DFT results

wurtzite magnesium telluride (P63mc, hexagonal) (biaxial ε∥ = +1.5%, (0001) plane) was studied in PBEsol+D3(BJ), where its volume equals 33 Å^3/atom. Experimentally, unstrained MgTe (P63mc) has a volume of 33.00 Å³/atom (diffraction).